Computed values

1. marcasite-type FeSe2 in Pnnm, +2.4% biaxial strain in (100), no Poisson relaxation: HSE06 calculated minimum direct energy gap 2.114 eV
2. trigonal InAlN2 in P3m1: GW (G0W0 from PBEsol) calculated E_gap 1.95 eV; vs experiment: Al0.5In0.5N (alloy, wurtzite, P63mc): optical gap = 2.56 eV (film, sputtered on sapphire, degenerate n-type 10^20-10^21 cm-3, Burstein-Moss shifted)
3. K2NiF4-type Cs2CdCl4: vdW-DF2 average electron effective mass 0.50 m₀
4. ScInGaN3 in P3m1: PBEsol cell volume per atom 11.0 Å3/atom
5. tetragonal Ga2AlP2As in I-4m2: HSE06@PBE calculated E_gap 2.11 eV
6. ZnIn2Se4 in I-4: LDA calculated E_gap 0.80 eV; vs experiment: band gap = 1.82 eV (defect chalcopyrite, photoelectric)
7. tetragonal GaAlSb2 in P-4m2: HSE06@PBE calculated E_gap 0.99 eV
8. hexagonal SiSn in P-6m2, ε_biax = -0.8% in the (0001) plane: r2SCAN cell volume per atom 26.8 Å3/atom
9. rhombohedral AlBNP in R3m, +4.5% shear deformation between [1-100] and [0001]: r2SCAN+D3(BJ) strain energy 6.453 meV/atom, σ_shear 3.990 GPa
10. trigonal Sc2AlN3 in P-3m1, +3% biaxial strain in (10-10), no Poisson relaxation: PBE0 calculated minimum direct energy gap 3.697 eV
11. rhombohedral BaHgO2 in R-3m: PET-OMat-S (machine-learned potential) cell volume per atom 25.1 Å3/atom; vs experiment: BaHgO2 (P6322): volume = 20.59 Å³/atom (diffraction)
12. SrHgO2 in R-3m: SevenNet-l3i5 (machine-learned potential) lowest zone-center optical phonon frequency (negative if imaginary) 86.86 1/cm
13. rock-salt CdS in Fm-3m: revPBE+D3(BJ) formation enthalpy -0.74 eV/atom; vs experiment: CdS (wurtzite, P63mc): formation enthalpy = -144.3 kJ/mol (298 K)
14. wurtzite ZnO in P63mc, at 12 GPa: HSE06@PBE calculated minimum direct energy gap 2.759 eV; vs experiment: ZnO (wurtzite, P63mc) at ambient pressure: band gap = 3.37 eV
15. rhombohedral MgZnSe2 in R-3m: PBEsol lowest zone-center optical phonon frequency (negative if imaginary) 56.35 1/cm
16. rock salt ZrC in Fm-3m, +2.25% biaxial strain in (001), no Poisson relaxation: PBEsol electron-phonon resistivity at 300 K 20.2 μΩ·cm; vs experiment: unstrained ZrC (cubic, Fm-3m): resistivity = 70 μΩ cm